TiO2 (titanium dioxide) (space group P4_2/nmc) (at 6 GPa) was studied in r2SCAN meta-GGA, where its V/N equals 9.5 Å^3/atom. In the lab, TiO2 (P42/mnm) at ambient pressure shows a volume of 10.39 Å³/atom (diffraction).

Sr2HfTiO6 (space group Amm2) (+2.4% uniaxial strain along [100]) was studied in MACE-MPA-0 (machine-learned potential), where its V/N equals 13.6 Å^3/atom.

Within RPBE, wurtzite Si0.5Ge0.5 (space group P6_3mc) is found to have a V/N of 22.9 Å^3/atom.

AgPd2Sb (space group R-3m) (at 4.5 GPa) was studied in r2SCAN meta-GGA, where its V/N equals 16.9 Å^3/atom.

Within PBE+D3(BJ), TiSn3S2Se6 (space group P3m1) is found to have a V/N of 23.8 Å^3/atom.

Within rev-vdW-DF2, CsCl-type lead selenide is found to have a V/N of 26.4 Å^3/atom. Measurements on PbSe (Fm-3m) find a volume of 28.45 Å³/atom (120 K, diffraction).

AgLi7O4 (space group R-3m) was studied in DFT (PBE), where its V/N equals 12.9 Å^3/atom.

ordered Hf0.25Zr0.75N (space group P-3m1) (at 8 GPa) was studied in DFT (PBEsol), where its V/N equals 11.4 Å^3/atom.

TiWCP (space group P-6m2) (-0.5% uniaxial strain along [0001]) was studied in PET-MAD-S 1.6 (machine-learned potential), where its V/N equals 12.4 Å^3/atom.

Ge3SSe2 (space group P-3m1) was studied in DFT (PBEsol), where its V/N equals 20.7 Å^3/atom.

Within r2SCAN meta-GGA, V12AlSn3 (space group Pmmm) is found to have a V/N of 14.7 Å^3/atom.

Sr2HfNbO6 (space group P4/mmm) (+1.5% uniaxial strain along [110]) was studied in PET-OMAD-S (machine-learned potential), where its V/N equals 13.5 Å^3/atom.